## Ta<sub>4</sub>AlGe (I422)
HSE06 results
volume: 17 Å³/atom

## Cu<sub>2</sub>GaAlO<sub>2</sub>Se<sub>2</sub> (C2)
PBEsol results
volume: 16 Å³/atom

## TiZrGe<sub>2</sub>As<sub>2</sub> (P4mm)
OFR2 results
volume: 17 Å³/atom

## NiAuSn (I4/mmm)
AM05 results
volume: 17 Å³/atom

## BeMg3Te4 (Cm)
r2SCAN results
remark: doubtful: two programs disagree under PBEsol
volume: 31 Å³/atom

## InGa<sub>3</sub>As<sub>2</sub>N<sub>2</sub> (Pm)
HSE06 results
volume: 17 Å³/atom

## bismuth niobate (Cmc2<sub>1</sub>), +1.5% uniaxial strain along [010]
r2SCAN results
volume: 14 Å³/atom
experiment: unstrained BiNbO4 (P-1): volume = 13.55 Å³/atom (diffraction)

## ZnHfN2 (P3m1), +1.5% uniaxial strain along [0001]
PET-MAD-S 1.6 (machine-learned potential) results
volume: 12 Å³/atom

## carbon dioxide (P4<sub>2</sub>/mnm)
HSE06+D3 results
remark: doubtful: two programs disagree under rVV10
volume: 15 Å³/atom
experiment: CO2 (Pa-3): volume = 14.82 Å³/atom (150 K, diffraction)

## ScHfTaO<sub>6</sub> (P4<sub>2</sub>nm), +3% uniaxial strain along [100]
r2SCAN results
volume: 12 Å³/atom

## beryllium telluride (P4<sub>2</sub>/mnm)
r2SCAN results
volume: 24 Å³/atom

## calcium telluride (P6<sub>3</sub>/mmc), +0.5% uniaxial strain along [1-100]
PBEsol results
volume: 32 Å³/atom
experiment: unstrained CaTe (Fm-3m): volume = 31.93 Å³/atom (diffraction)

## HfZr3Pd2 (P4mm)
PBEsol results
volume: 19 Å³/atom

## In5GaP5As (P3m1)
PET-OMat-S (machine-learned potential) results
volume: 26 Å³/atom

## Mg<sub>3</sub>CdZn<sub>2</sub>O<sub>6</sub> (P3m1)
SevenNet-l3i5 (machine-learned potential) results
volume: 13 Å³/atom

## Al2GeS (I-42d)
r²SCAN+rVV10 results
volume: 22 Å³/atom

## Rb<sub>2</sub>Al<sub>2</sub>SiGe (Amm2)
r2SCAN results
remark: doubtful: two programs disagree under PBEsol
volume: 31 Å³/atom

## TaNbBi2O10 (Amm2)
r²SCAN+D3(BJ) results
volume: 18 Å³/atom

## Zr3C2P (P63/mmc)
r2SCAN results
volume: 15 Å³/atom

## LaScGa<sub>2</sub> (P4/mmm), +0.5% uniaxial strain along [001]
r²SCAN+SOC results
volume: 22 Å³/atom

## silica (C222<sub>1</sub>), at 6 GPa
BKS (force field) results
volume: 13 Å³/atom
experiment: SiO2 (C2221) at ambient pressure: volume = 15.08 Å³/atom (diffraction)

## RaCd2Sb2 (P-3m1), at 4 GPa
r²SCAN-L results
volume: 31 Å³/atom

## Gd3GaO (Pm-3m)
HSE06 results
remark: not the ground state
volume: 22 Å³/atom

## HgZnSe2 (Pna21)
HSE06 results
volume: 26 Å³/atom

## Ta<sub>2</sub>NbSi (Ama2)
HSE03+SOC results
volume: 17 Å³/atom

## TiAu<sub>4</sub> (I4/m), +2.4% biaxial strain in the (110) plane
PBEsol results
volume: 17 Å³/atom

## Zr<sub>3</sub>CoNi<sub>2</sub>Ga<sub>3</sub> (P-62m)
r2SCAN results
volume: 15 Å³/atom

## LiLa2AuO2Te2 (P-4m2)
r2SCAN results
volume: 22 Å³/atom

## MgGa2SnO6 (P-3m1)
r²SCAN+D3(BJ) results
volume: 12 Å³/atom

## NbRhPtZn (I-4m2)
HSE06 results
volume: 15 Å³/atom

## PbMgO<sub>2</sub> (Pnma), at 8 GPa
vdW-DF3-opt2 results
volume: 13 Å³/atom

## BeCdSe<sub>2</sub> (Pmc2<sub>1</sub>)
HSE06 results
volume: 22 Å³/atom